SnGe3Br8 (space group P-6m2)
functional: rev-vdW-DF2
computed electronic band gap: 1.65 eV

HfTiZr<sub>2</sub>O<sub>8</sub> (space group P-42m, no. 111), +3% strain along [001], no Poisson relaxation
functional: GW (G₀W₀@PBE)
computed electronic band gap: 4.85 eV

Sr<sub>2</sub>OBr<sub>2</sub> (space group Cmmm, no. 65)
functional: HSE06@PBE
computed electronic band gap: 4.71 eV

Ti<sub>2</sub>Sn<sub>3</sub>O<sub>10</sub> (space group Cmmm, no. 65)
functional: PBE
computed electronic band gap: 1.65 eV

WMoS4 (space group P-6m2), +5.4% shear strain between [1-100] and [0001]
functional: PBE+D3(BJ)
computed electronic band gap: 0.78 eV
lab value: unstrained WMoS4 (alloy, P63/mmc): band gap 1.4 eV (photoluminescence at ambient conditions)

Hf<sub>2</sub>ZrTiO<sub>8</sub> (space group P-42m, no. 111), biaxial ε<sub>∥</sub> = +2.4%, (001) plane
functional: GW (G₀W₀@PBE)
computed electronic band gap: 5.11 eV

HfZrCl<sub>8</sub> (space group P2, no. 3), 4 GPa
functional: HSE06
computed electronic band gap: 4.43 eV

Nd<sub>2</sub>CuO<sub>4</sub> (space group I4/mmm, no. 139), biaxial ε<sub>∥</sub> = -0.75%, (001) plane
functional: HSE06
computed electronic band gap: 0.00 eV

HfZr5N6 (space group C2/m), +1.5% uniaxial strain along [001]
functional: PBE
computed electronic band gap: 0.00 eV

WMo<sub>3</sub>S<sub>5</sub>Se<sub>3</sub> (space group Pm, no. 6)
functional: PBE0@PBE
computed electronic band gap: 1.86 eV

orthorhombic Mo<sub>2</sub>C, biaxial ε<sub>∥</sub> = +1%, (001) plane
functional: PBEsol
computed electronic band gap: 0.00 eV
lab value: unstrained Mo2C (Pbcn): band gap 0 eV (a metal, no gap)

ZrWGa6 (space group C2/m), -1% biaxial strain in the (010) plane
functional: PBE
computed electronic band gap: 0.00 eV

PbCP<sub>2</sub>H<sub>5</sub>I<sub>3</sub> (space group Amm2, no. 38)
functional: HSE06@PBE
computed electronic band gap: 1.31 eV

Cd<sub>3</sub>HgZn<sub>2</sub>Te<sub>6</sub> (space group P3m1, no. 156), 6 GPa
functional: PBEsol
computed electronic band gap: 0.50 eV

rhombohedral BaTiO<sub>3</sub> (space group R3m, no. 160)
functional: HSE06
computed electronic band gap: 3.97 eV
lab value: BaTiO3 (P4mm): band gap 3.3 eV (n-type)

ZnHgSSe (space group R3m, no. 160), ε_[11-20] = +1%, uniaxial
functional: HSE06@PBE
computed electronic band gap: 1.19 eV

GaAlN2 (space group P3m1), P3m1 order with 50% unlike pairs
functional: PBE
computed electronic band gap: 2.72 eV

NaCl-type BaS
functional: HSE06@PBE
computed electronic band gap: 3.12 eV
lab value: band gap 3.81 eV (NaCl type, single crystal, 2 K, indirect, X conduction band to Gamma valence band)

MgCuP (space group Pnma, no. 62), biaxial ε<sub>∥</sub> = +1%, (100) plane
functional: HSE06
computed electronic band gap: 0.66 eV

β-InSe (space group P63/mmc), +1.5% biaxial strain in the (0001) plane, other dimensions held
functional: HSE06@PBE
computed electronic band gap: 0.75 eV
lab value: InSe (P63/mmc): band gap 1.34 eV (as the energy of the lowest free exciton, at 17 K, by optical absorption, on a single crystal)

MgZn3S4 (space group P3m1), +1.5% biaxial strain in the (0001) plane
functional: HSE06
computed electronic band gap: 3.50 eV
lab value: Zn0.75Mg0.25S (alloy, P63mc): band gap 3.95 eV (film, 300 K, optical transmission)

Co2PI (space group R-3m)
functional: PBEsol
computed electronic band gap: 0.00 eV

InNbO<sub>2</sub>S<sub>2</sub> (space group P2<sub>1</sub>, no. 4), biaxial ε<sub>∥</sub> = +0.8%, (001) plane
functional: PBE
computed electronic band gap: 1.53 eV

GaAl<sub>5</sub>As<sub>6</sub> (space group Pmm2, no. 25)
functional: HSE06@PBE
computed electronic band gap: 2.13 eV